First-principles data

* ordered Sn0.9Si0.1 in R3m, #160: GGA-PBEsol formation energy per atom 0.05 eV/atom
* TiNiCuIn in F-43m, #216: SCAN+rVV10 V/N 14.1 A^3/atom
* NiGe2 in Fm-3m, #225: optPBE-vdW ω_max(Γ) of the simulation cell 214.9 cm^-1
* SrYInSnO6 in R3, #146: DD-PBE0 computed bandgap 4.72 eV
* VSn in I4/mmm, #139: GGA-PBEsol mean density of states in a window of roughly ±0.2 eV centred on EF 0.740 states/eV per atom, average band velocity magnitude at EF 3.098 10⁵ m/s, free-carrier plasma energy averaged over all directions 3.519 eV, basal-plane Drude plasma energy ħω_p 4.171 eV, c-axis Drude plasma frequency 1.540 eV, ρ0λ averaged over transport directions 14.34 10⁻¹⁶ Ω m²
* Zr4In2BN in P-3m1, #164: HSE06 computed bandgap 0.00 eV
* Mn5Ni in P-62m, #189: r²SCAN lowest optical phonon frequency at Γ (imaginary shown as negative) 178.4 cm^-1
* 3R-WSe2 in R3m, #160: HSE06+D3(BJ) V/N 18.9 A^3/atom [experimental value: WSe2 (P63/mmc): volume = 20.26 Å³/atom (diffraction)]
* MgPb2Zn2Se5 in I-4m2, #119: optB88-vdW computed bandgap 0.47 eV
* Ba2Ca2As2O in I4/mmm, #139: r²SCAN (remark: doubtful) c-axis phonon thermal conductivity κph at room temperature 1.860 W m-1 K-1
* LuRu2P2 in I4/mmm, #139: SevenNet-0 (machine-learned potential) (remark: without LO-TO splitting) top zone-centre optical mode 363 cm^-1
* ordered Sn0.25Si0.75 in P3m1, #156, same cell size and shape as GeSi3: GGA-PBEsol lowest optical phonon frequency at Γ (imaginary shown as negative) 14.81 cm^-1
* TlGaTe2 in P3m1, #156: r2SCAN+rVV10 (remark: doubtful: the gap is so narrow that the bands may be crossed or inverted) computed direct gap Eg,dir 0.052 eV
* W2NbS3Se3 in Cm, #8: SCAN+rVV10 mean density of states in a window of roughly ±0.2 eV centred on EF 0.309 states/eV per atom
* LiAu2Sn in Fm-3m: vdW-DF-cx mean density of states in a window of roughly ±0.2 eV centred on EF 0.282 states/eV per atom
* Ga2Al3P3As2 in Imm2, #44, same cell size and shape as Ga2Al3P3Sb2: LDA computed direct gap Eg,dir 1.077 eV
* CaLuSeS in R3m: HSE06 elastic modulus C13 50.05 GPa, elastic modulus C33 121.4 GPa, elastic modulus C44 62.69 GPa, VRH Poisson's ratio 0.229, longitudinal wave speed cL in a polycrystal 4.794 km s⁻¹, transverse elastic wave velocity in the polycrystal 2.844 km s⁻¹
* Ba3SrNb2O9 in P-3m1, #164, (10-10)-plane biaxial strain: -4.5%: HSE06 c-axis length 7.345 Å, mass per unit volume 6.193 g cm⁻³, ⟨dNN⟩ 2.140 Å, shortest O–X distance (X in the first shell) 1.871 Å, maximum distance from O to its first-shell neighbors 2.146 Å, out-of-plane strain ε⊥ for the (10-10) orientation 4.008 %
* TiV2Au in F-43m: GGA-PBEsol elastic modulus C44 43.13 GPa, free-carrier plasma energy averaged over all directions 3.728 eV, ρ0λ averaged over transport directions 8.912 10⁻¹⁶ Ω m², VRH Poisson's ratio 0.391, longitudinal wave speed cL in a polycrystal 4.934 km s⁻¹, transverse elastic wave velocity in the polycrystal 2.085 km s⁻¹
* Sr2AuAs in R3m, #160: LDA (remark: without LO-TO splitting) top zone-centre optical mode 167 cm^-1
* Ba2ZrNbO6 in Fm-3m: GGA-PBEsol VRH Poisson's ratio 0.273, longitudinal wave speed cL in a polycrystal 6.761 km s⁻¹, transverse elastic wave velocity in the polycrystal 3.776 km s⁻¹, Debye characteristic temperature from elastic data 518.0 K
* ordered Zr0.5Ti0.5Se2 in P2/m, #10, (100)-plane biaxial strain: -1.5%: rVV10 maximum distance from Zr to its first-shell neighbors 2.693 Å, out-of-plane strain ε⊥ for the (100) orientation 1.123 %
* PtMn in Pm-3m, #221: BEEF-vdW (remark: not the ground state) net magnetization 2.27 μB/atom
* TiPt2Se4Te2 in P-3m1, #164, +1% uniaxial deformation along [11-20]: HSE06+D3(BJ) net magnetization 0.05 μB/atom
* MgLu3O in Pm-3m, +3% biaxial strain in the (111) plane: PET-OMAD-S (machine-learned potential) strain energy per atom 17.08 meV atom⁻¹, mean in-plane normal stress in the tension-positive convention 4.283 GPa
* MgInGa4O8 in F-43m: MS-PBEl formation energy per atom -1.77 eV/atom
* TaTi2Ru in P4/mmm, #123, same cell size and shape as ZrTi2Ru: HSE06 mean density of states in a window of roughly ±0.2 eV centred on EF 0.689 states/eV per atom, average band velocity magnitude at EF 4.014 10⁵ m/s
* MgPt2Al in I4/mmm, #139: PET-OMat-S (machine-learned potential) lowest optical phonon frequency at Γ (imaginary shown as negative) 65.59 cm^-1
* SrCdZn2Si2 in P-3m1: r²SCAN formation energy per atom -0.14 eV/atom
* ThCr2Si2-type LaCo2Si2: GGA-PBEsol computed bandgap 0.00 eV
* ordered InSb0.75P0.25 in P-43m, #215: GGA-PBEsol bulk modulus K 47 GPa
* ZrVP in P-62m, #189: rMS-RPBEl mean density of states in a window of roughly ±0.2 eV centred on EF 0.325 states/eV per atom, spin polarisation near the Fermi level -15.88 %, maximum local spin moment 1.335 μ_B